Calculated properties

| crystal | symmetry | case | theory | remark | result | experiment |
|---|---|---|---|---|---|---|
| rock-salt lithium bromide | Fm-3m | at a pressure of 0.5 GPa | PBE+D3(BJ) | - | electron effective mass 0.35 electron masses | - |
| B1 indium antimonide | - | +1% uniaxial strain parallel to [111] | PET-MAD-S 1.6 (machine-learned potential) | - | volume 28.2 Å³ per atom | unstrained InSb (F-43m): volume 33.85 Å³/atom (diffraction) |
| Ge4SSe3 | Pm | - | vdW-DF2 | - | volume 29.1 Å³ per atom | - |
| IrAsI | - | two-dimensional crystal, biaxial in-plane strain ε = -1.5% | GGA-PBEsol | doubtful | work function 4.32 eV | - |
| manganese monosilicide | F-43m | - | GGA-PBEsol | - | density of states within about 0.2 eV of the Fermi level 0.632 states/eV per atom; mean Fermi velocity 4.561 10⁵ m/s; spin polarisation near the Fermi level -16.96 %; largest spin moment on one atom 2.513 μB; energy relative to the P213 structure 1391 meV/atom | MnSi (B20, P213): ordered moment 0.4 μB (for Mn, approximate, low-temperature helical phase) |
| Sn2Na | I4/mmm | - | GGA-PBEsol | doubtful | mean Fermi velocity 8.496 10⁵ m/s | - |
| hexagonal gadolinium oxide | - | - | MACE-MPA-0+D3(BJ) (machine-learned potential) | without LO-TO splitting | highest zone-center phonon 464 cm⁻¹ | Gd2O3 (Ia-3): highest zone-centre phonon 569 cm⁻¹ (powder, Raman) |
| calcium oxide | - | at a pressure of 6 GPa | r2SCAN meta-GGA | - | melting point 3611 K | CaO (Fm-3m): melting point 2927 °C (adopted intermediate of three solar-furnace measurements, uncertainty 50 K) |
| CuSn3O4 | P4mm | -1.6% biaxial strain in the (001) plane | DFT-LDA | - | calculated band gap 0.00 eV | - |
| gamma-silicon nitride | - | at a pressure of 16 GPa | PBE+D4 | - | volume 7.9 Å³ per atom | Si3N4 (P63/m) at ambient pressure: volume 10.39 Å³/atom (150 K, diffraction) |
| triclinic nickel metavanadate | - | -1% uniaxial strain parallel to [001] | GGA-PBEsol | - | volume 10.4 Å³ per atom | unstrained NiV2O6 (P-1): volume 10.88 Å³/atom (diffraction) |
| InGa2AlO6 | R3 | R3 order with 46% unlike pairs | r2SCAN meta-GGA | doubtful: it includes the strain energy of another functional's geometry | energy relative to the R3 order with 54% unlike pairs 10.14 meV/atom | - |
| lithium osmate | R-3c | -1.5% (0001) biaxial strain | GGA-PBE | - | lattice constant a 5.070 Å; lattice constant c 13.46 Å; density 8.153 g/cm³; mean distance to the nearest neighbour 1.897 Å; shortest distance from O to its first shell of neighbours 1.882 Å; longest distance from O to its first shell of neighbours 1.956 Å | unstrained LiOsO3 (centrosymmetric R-3c): a = 5.07, c = 13.224 Å (300 K, neutron diffraction) |
| Ba2CdAs2 | Cmc21 | - | revPBE | doubtful: it includes the strain energy of another functional's geometry | formation energy -1.04 eV per atom | - |
| zirconium diselenide | - | two-dimensional crystal | GGA-PBEsol | - | mean in-plane Young's modulus of the sheet 64.25 N/m | - |
| NiWSi | Amm2 | at a pressure of 3 GPa | GGA-PBEsol | - | longest distance from Ni to its first shell of neighbours 2.753 Å; change in volume -1.071 % | - |